How well do first-principles methods describe K7SrGd2B15O30 (R32)?

Volume. Calculations give 14.09 Å³/atom with r2SCAN. In the lab it is 13.99 Å³/atom (296 K, diffraction).